First-principles data

When YScN₂ in P4/mmm is calculated with PET-MAD-S 1.6 (machine-learned potential), the G_Hill is 135.7 GPa, the E_VRH is 318.1 GPa, the elastic stiffness c11 is 337.7 GPa, the elastic stiffness c12 is 75.40 GPa, the elastic stiffness c13 is 70.24 GPa and the elastic stiffness c33 is 347.7 GPa. In the lab, CdTe (F-43m) shows a shear modulus of 13.9 GPa (polycrystal), a Young's modulus of 37 GPa (zincblende), a C11 of 53.3 GPa (cubic, single crystal, 300 K, ultrasonic or resonance frequency), a C12 of 36.9 GPa (300 K) and a C44 of 19.6 GPa (zinc blende). When CdTe is calculated with r²SCAN, the G_Hill is 14.07 GPa, the E_VRH is 37.81 GPa, the elastic stiffness c11 is 51.53 GPa, the elastic stiffness c12 is 34.70 GPa and the elastic stiffness c44 is 19.85 GPa. We ran MACE-MPA-0 (machine-learned potential) on Ca8ZnSnO10 in R-3m and found that its G_Hill is 51.96 GPa, its E_VRH is 134.4 GPa, its elastic stiffness c11 is 179.6 GPa, its elastic stiffness c12 is 81.58 GPa, its elastic stiffness c13 is 60.79 GPa and its elastic stiffness c33 is 211.6 GPa. When Pt2PdCoSi4 in Pm is calculated with PET-OMat-S (machine-learned potential), the G_Hill is 71.25 GPa, the E_VRH is 187.7 GPa, the Poisson's ratio νH in the Hill approximation is 0.317, the longitudinal acoustic velocity (polycrystalline average) is 5.242 km s⁻¹, the transverse sound velocity vt of the polycrystalline aggregate is 2.714 km s⁻¹ and the Debye temperature from elastic wave velocities is 372.4 K. When InSc₂AlN₄ in P4̄m2 is calculated with r²SCAN, the G_Hill is 53.13 GPa, the E_VRH is 143.3 GPa, the elastic stiffness c11 is 263.8 GPa, the elastic stiffness c12 is 79.97 GPa and the elastic stiffness c13 is 138.7 GPa. We ran PBEsol on Al3PAs2 in I-4m2 and found that its G_Hill is 41.64 GPa, its E_VRH is 105.8 GPa, its elastic stiffness c11 is 140.9 GPa, its elastic stiffness c12 is 32.34 GPa and its elastic stiffness c13 is 58.09 GPa. When inverse spinel MgGa₂O₄ in Imma is calculated with GFN1-xTB (tight binding), the G_Hill is 57.46 GPa, the E_VRH is 148.6 GPa, the Poisson's ratio νH in the Hill approximation is 0.293, the longitudinal acoustic velocity (polycrystalline average) is 6.209 km s⁻¹, the transverse sound velocity vt of the polycrystalline aggregate is 3.360 km s⁻¹ and the Debye temperature from elastic wave velocities is 508.0 K. When Zr₄S₄SeTe₃ in R3m is calculated with PET-MAD-S 1.6 (machine-learned potential), the G_Hill is 22.35 GPa, the E_VRH is 55.96 GPa, the elastic stiffness c11 is 74.28 GPa, the elastic stiffness c12 is 24.08 GPa, the elastic stiffness c13 is 18.92 GPa and the elastic stiffness c33 is 66.87 GPa. We ran PBEsol on PbAs2O6 in P-31m and found that its G_Hill is 58.61 GPa, its E_VRH is 152.0 GPa, its elastic stiffness c11 is 272.0 GPa, its elastic stiffness c12 is 113.2 GPa and its elastic stiffness c13 is 67.23 GPa. We ran Stillinger-Weber (force field) on Hg4Se3Te in P3m1 (on the lattice of Cd4Se3Te) and found that its G_Hill is 16.68 GPa, its E_VRH is 44.98 GPa, its elastic stiffness c11 is 70.99 GPa, its elastic stiffness c12 is 38.87 GPa, its elastic stiffness c13 is 36.44 GPa and its elastic stiffness c33 is 78.78 GPa. In the lab, SiO2 (P41212) shows a shear modulus of 39.1 GPa (low cristobalite), a Young's modulus of 65 GPa (low cristobalite, 296 K) and a Poisson's ratio of -0.166 (α-cristobalite, 298 K, isotropic aggregate average from single-crystal elastic constants). In the lab, SiO2 (P3121) shows a transverse speed of sound of 4.05 km/s (Voigt-Reuss-Hill average of measured elastic constants). In the lab, SiO2 (amorphous, fused quartz) shows a longitudinal speed of sound of 5970 m/s, or 5.97 km/s (ultrasound). We ran non-SCC DFTB (tight binding) on alpha-cristobalite SiO2 in P41212 and found that its G_Hill is 43.00 GPa, its E_VRH is 67.86 GPa, its total energy with respect to the P3221 structure is 1.77 meV atom⁻¹, its Poisson's ratio νH in the Hill approximation is -0.211, its longitudinal acoustic velocity (polycrystalline average) is 5.456 km s⁻¹ and its transverse sound velocity vt of the polycrystalline aggregate is 4.181 km s⁻¹. When PtAs2 in Pa-3 is calculated with r²SCAN, the G_Hill is 99.01 GPa, the E_VRH is 243.8 GPa, the elastic stiffness c11 is 330.4 GPa, the elastic stiffness c12 is 61.56 GPa and the elastic stiffness c44 is 80.55 GPa.